Computed values

trigonal ordered Sc0.5In2.5BN4 in P3m1, No. 156 by HSE06 => computed electronic band gap 1.21 eV
YTeF in P63/mmc, +3.6% uniaxial strain along [11-20], other dimensions held by SevenNet-0 (machine-learned potential) => E_strain 7.271 meV per atom, applied uniaxial stress (σ > 0 for tension) 2.569 GPa
NbZn2Al in P4/mmm by PET-MAD-S 1.6 (machine-learned potential) => bulk modulus B 127 GPa
tetragonal Ca2CoOsO6 (calcium cobalt osmium oxide) in I4/m, No. 87 by r2SCAN => computed electronic band gap 0.00 eV
orthorhombic barium disilicide in Pnma, No. 62 by HSE06 => V/N 29.2 Å³ per atom; vs observed: volume 29.03 Å³/atom (diffraction)
tetragonal ordered PdPtSi0.75Ge0.25 in I4mm, No. 107 by HSE06 => V/N 15.1 Å³ per atom
monoclinic RePd6Au2 intermetallic in C2/m, No. 12, +0.5% biaxial strain in the (010) plane by PBEsol => optical reflectivity at a wavelength of 589 nm 69.25 %, refractive index at 589 nm 2.828, extinction coefficient κ (λ = 589 nm) 4.705, refractive index at 193 nm 1.127, extinction coefficient κ (λ = 193 nm) 1.656
hexagonal BaSn2 intermetallic in P6/mmm, No. 191 by PBEsol (remark: doubtful) => mean Fermi speed 5.474 10⁵ m/s
cubic Ba2UMnS6 (barium uranium manganese sulfide) in Fm-3m, No. 225, +1% uniaxial strain along [110] by TASK => largest single-site spin moment (m_max) 4.199 μ_B
monoclinic Mg2Hg2Zn3CuS8 in Pm, No. 6, on the lattice of Mg2Hg2Zn3CdS8 by PBEsol => D(E) averaged from about 0.4 eV below to about 0.4 eV above EF 0.309 states/eV per atom
orthorhombic Hf2ZrVN4 (hafnium zirconium vanadium nitride) in Pmmm, No. 47, at 9 GPa by r2SCAN => V/N 10.9 Å³ per atom
cubic Nb6WSi (niobium tungsten silicide) in Pm-3, No. 200 by HSEsol => lowest optical-branch frequency at the BZ center (negative for an imaginary mode) 127.1 cm^-1
monoclinic B6As5Sb in Pm, No. 6 by LDA => computed minimum direct energy gap 1.081 eV
Ba3In2As2P2 in Cm, +1.5% biaxial strain in the (001) plane, other dimensions held by SOGGA => E_strain 3.027 meV per atom, mean biaxial stress (tension positive) 1.157 GPa
HfNb2Si2C5 in R3m by OFR2 => D(E) averaged from about 0.2 eV below to about 0.2 eV above EF 0.365 states/eV per atom
tetragonal Mg2Sc2Ti intermetallic in I4/mmm, No. 139 by PET-MAD-S 1.6 (machine-learned potential) => heat of formation 0.03 eV atom⁻¹